When La₃Fe₂O₁₀ (C2/m) is calculated with PBE, the atomic volume is 13.1 Å³/atom.
When ZnP2O6 (C2/c) is measured, the volume is 11.31 Å³/atom (diffraction). We ran r²SCAN on ZnP₂O₆ (C2) and found that its atomic volume is 12.8 Å³/atom.
When dolomite-type YbCr(BO₃)₂ is calculated with r2SCAN+U, the net magnetic moment μ is 0.20 μB/atom.
When Mn3P3N8 (R-3m) is calculated with PBE, the crystal density is 5.16 g/cc, the cohesive energy Ec is 4.78 eV atom⁻¹ and the DOS at the Fermi level is 0.21 per eV per atom.
When K3FeTe2O9 (P-1) is calculated with r²SCAN, the atomic volume is 15.0 Å³/atom.
We ran r²SCAN on Rb₃Mn₄CuP₄ (Amm2) and found that its crystal density is 4.11 g/cc, its formation energy with respect to competing phases is 151 meV atom⁻¹, its cohesive energy Ec is 3.17 eV atom⁻¹ and its DOS at the Fermi level is 0.06 per eV per atom.
When In₂WO₄ (I4̄2d) is calculated with PBE, the ΔEf is -1.58 eV atom⁻¹.
When Pd2GaBr7 (C2/m) is calculated with r2SCAN+rVV10, the net magnetic moment μ is 0.00 μB/atom.
When Mg₄TlSbAs₂ (P4/mmm) is calculated with r²SCAN, the net magnetic moment μ is 0.00 μB/atom.
We ran r2SCAN+rVV10 on La₂(CN₂)₃ (C2/m) and found that its crystal density is 4.06 g/cc, its formation energy with respect to competing phases is -321 meV atom⁻¹ and its cohesive energy Ec is 6.44 eV atom⁻¹.
When Na₂MnN₂ (Ibam) is calculated with r2SCAN linear response, mean field, the Néel temperature in the mean-field approximation (linear response) is 1685 K.
We ran HSE06 on K₃MoF₆ (Fm3̄m) and found that its calculated electronic band gap is 3.48 eV.